According to r2SCAN meta-GGA, NiCa3C6 (space group P6_3/m, No. 176) has an atomic volume of 17 Å³/atom.
According to r2SCAN meta-GGA, BeSn4O2(BO3)2 (space group P-4) has a density ρ of 4.47 g/cm^3, a formation energy with respect to competing phases of 143 meV atom⁻¹ and an E_coh per atom of 5.33 eV/atom.
According to r2SCAN meta-GGA, CuPt2Li (space group R3m, No. 160) has a density ρ of 14.00 g/cm^3, an E_coh per atom of 4.60 eV/atom and a density of states at the Fermi level of 0.336 per eV per atom.
According to r2SCAN+rVV10, from the optical spectrum, Pd2Te4Se3 (space group P3m1, No. 156) has a Drude plasma energy ħω_p of 3.05 eV.
According to HSE06 hybrid DFT, hexagonal lanthanum oxysulphide has a calculated band gap of 4.1 eV.
At the r2SCAN meta-GGA level, TlZr4C3 (space group R-3m, No. 166) shows a density ρ of 7.96 g/cm^3, a formation energy with respect to competing phases of 8 meV atom⁻¹, an E_coh per atom of 6.85 eV/atom and a density of states at the Fermi level of 0.22 per eV per atom.
According to DFT (PBEsol), Tl3MgCa2 (space group P4/mmm, No. 123) has a formation energy of -0.4 eV/atom.
According to HSE06 hybrid DFT, CsCl-type rubidium hydride has an atomic volume of 23 Å³/atom. As measured, RbH (Fm-3m) has a volume of 27.50 Å³/atom (diffraction).
At the r2SCAN+rVV10 level, SrRa2I6 (space group Immm, No. 71) shows a lowest optic-mode frequency ω_opt,min of 36 cm⁻¹ and a maximum phonon frequency ω_max of 119 cm⁻¹.
According to r2SCAN, Reuss's bound at 300 K, TbFeC2 (space group Amm2) has a r2SCAN Reuss-averaged bulk modulus at room temperature of 140.9 GPa.
According to AMSET (r2SCAN's bands fitted to HSE06's, with spin-orbit coupling), Zn3Mg2SeS4 (space group I-4m2, No. 119) has an AMSET-calculated hole mobility μ_h at room temperature of 16 cm²/Vs, a p-type Seebeck coefficient S (10¹⁹ cm⁻³, 300 K, AMSET) of 441 μV/K, a p-type conductivity at p = 10¹⁹ cm⁻³ and 300 K (AMSET) of 21 S/cm, an AMSET-calculated p-type mobility at room temperature along the axis with the second-highest mobility of 20 cm²/Vs, a hole mobility at p = 10¹⁹ cm⁻³ and 300 K (AMSET) of 13 cm²/Vs and a polar optical phonon scattering rate of holes in the pure crystal at room temperature of 72.2 per ps.
According to r2SCAN meta-GGA, CaBe2B2O6 (space group P-1, No. 2) has an atomic volume of 9 Å³/atom.
According to r2SCAN meta-GGA, ScSiB3O8 (space group P212121) has a formation energy of -2.9 eV/atom.
At the r2SCAN meta-GGA level, Nb6Zr3Ge2C7 (space group P-3m1, No. 164) shows a formation energy of -0.7 eV/atom.
At the r2SCAN meta-GGA level, TaGeB (space group Cmcm, No. 63) shows a formation energy of -0.3 eV/atom.
According to the Wannier-Mott model (on r2SCAN's masses and permittivity), Zn4PTe2I (space group I-4, No. 82) has an exciton radius in the hydrogenic Wannier-Mott model of 41.1 Å and an E_b (Wannier-Mott) of 0.024 eV.
According to r2SCAN with spin-orbit coupling, Pt3Cs2Te2Se2 (space group Fmm2, No. 42) has a valence-band-edge spin splitting calculated with r²SCAN of 12 meV, a r2SCAN Rashba coefficient α_R at the valence band maximum of 0.13 eV Å, a single-axis spin fraction at the valence band edge in r²SCAN of 82 %, a spin splitting at the bottom of the conduction band with the r2SCAN meta-GGA of 39 meV and a valley splitting at the valence band maximum (r2SCAN) of 0.000 meV.
According to r2SCAN+rVV10, Mo4O11Br2 (space group C2, No. 5) has a lowest optic-mode frequency ω_opt,min of 39 cm⁻¹ and a highest Γ-point phonon frequency including LO–TO splitting of 957 cm⁻¹.
At the a relaxation time of 10 fs in r2SCAN with spin-orbit coupling level, BiCaNa (space group P6_3/mmc, No. 194) (temperature: 300, doping: 20) shows a power factor S²σ at optimal electron doping at room temperature for a relaxation time of 10 fs of 2.5 μW/(cm K²) and a peak thermoelectric power factor (PF) for holes at room temperature with a constant relaxation time of 10 fs of 4.6 μW/(cm K²).
According to r2SCAN+rVV10, Ni2BaGe2 (space group I4/mmm, No. 139) has a formation energy of -0.5 eV/atom.
According to r2SCAN+rVV10, B2AsS (space group P-3m1, No. 164) has an atomic volume of 14 Å³/atom.
According to HSE06 hybrid DFT, TaHgTlF6 (space group F-43m, No. 216) has a calculated min. direct gap of 4.49 eV.
According to r2SCAN+rVV10, CuLa2CsSe4 (space group Cmcm, No. 63) has a calculated min. direct gap of 1.22 eV.
According to r2SCAN meta-GGA, PbCa3S4 (space group Cmmm, No. 65) has an electronic part of the relative permittivity at the r²SCAN level of 5.62.